Computed values

| Formula | Symmetry | Case | experimental value | Method | Result |
|---|---|---|---|---|---|
| ZnKSb | P-6m2, No. 187 | - | - | HSEsol | calculated band gap 1.18 eV |
| half-Heusler HfRhSb | F-43m | - | - | DFT-HSE06 | calculated direct band gap 2.21 eV |
| PtNi3Th4 | Amm2, No. 38 | - | - | DFT-r2SCAN | volume per atom 22.5 A^3/atom |
| GaTl2KF6 | R-3, No. 148 | - | - | r²SCAN+rVV10 | volume per atom 16.6 A^3/atom |
| Tc6N | P-31m, No. 162 | - | - | DFT-r2SCAN | volumetric mass density 10.93 g/cc; energy relative to the most stable decomposition products 64 meV per atom; cohesive energy of the solid 6.10 eV atom⁻¹; DOS(E_F) 0.59 per eV per atom |
| Eu2C6HS | R3m, No. 160 | - | - | DFT-r2SCAN | volume per atom 13.1 A^3/atom |
| CoTiO5H3 | P1, No. 1 | compare: mixture | - | DFT-PBE | PBE-optimized volume 8.96 A^3/atom; energy of formation calculated with the PBE functional -1.580 eV atom⁻¹ |
| WVCr2O8 | C2/m, No. 12 | transition: Curie | - | r²SCAN+U fit to orders, Monte Carlo | T_C from J_ij fitted to energies of spin configurations 90 K |
| V2Fe3O8 | C2/m, No. 12 | - | - | DFT-r2SCAN | volumetric mass density 4.67 g/cc; energy relative to the most stable decomposition products 54 meV per atom; cohesive energy of the solid 5.59 eV atom⁻¹; DOS(E_F) 0.28 per eV per atom |
| Li2SiTeO6 | C2, No. 5 | - | - | r²SCAN+rVV10 | volumetric mass density 4.41 g/cc; energy relative to the most stable decomposition products 28 meV per atom; cohesive energy of the solid 4.86 eV atom⁻¹ |
| alpha-mercury sulfide | - | - | band gap 2.1 eV (red HgS) | DFT-HSE06 | calculated band gap 2.35 eV |
| CuLi3Te2 | I-42d, No. 122 | - | - | DFT-r2SCAN | volumetric mass density 4.38 g/cc; cohesive energy of the solid 3.06 eV atom⁻¹ |
| Be2Co2Zr | C2/m, No. 12 | - | - | DFT-r2SCAN | net magnetic moment μ 0.00 μ_B/atom |
| HfNaI5 | P-1, No. 2 | - | - | DFT-r2SCAN | volumetric mass density 4.72 g/cc; energy relative to the most stable decomposition products 8 meV per atom; cohesive energy of the solid 3.13 eV atom⁻¹ |
| Sn3Pt3Y2 | P6_3/mcm, No. 193 | no spin | - | DFT-r2SCAN | formation energy per atom -0.88 eV atom⁻¹ |
| ZnSbF7 | Imma | - | - | DFT-r2SCAN | calculated band gap 4.06 eV |
| LiMn4As3 | I-4m2 | - | - | DFT-r2SCAN | volume per atom 20.4 A^3/atom |
| calcium titanate | P2_1/c, No. 14 | - | CaTiO3 (perovskite, Pnma): density 4.03 g/cm³ (293 K) | DFT-r2SCAN | volumetric mass density 3.52 g/cc; cohesive energy of the solid 6.42 eV atom⁻¹ |
| MnW | Pm-3m, No. 221 | - | - | DFT-PBE | shear modulus G 71 GPa; Young's modulus 195 GPa |
| lithium hexafluorophosphate | R-3, No. 148 | - | formation enthalpy -2296 kJ/mol (298.15 K) | DFT-r2SCAN | formation energy per atom -2.96 eV atom⁻¹ |
| CrO | P42/mmc | - | - | DFT-r2SCAN | calculated direct band gap 1.04 eV |
| BiYSe3 | Cmc2_1, No. 36 | - | - | DFT (LDA) | volumetric mass density 6.54 g/cc |
| Mn2Se3 | R3m, No. 160 | - | - | DFT-r2SCAN | formation energy per atom -0.72 eV atom⁻¹ |
| CaAlSiH | P3m1 | - | - | DFT-r2SCAN | volume per atom 17.4 A^3/atom |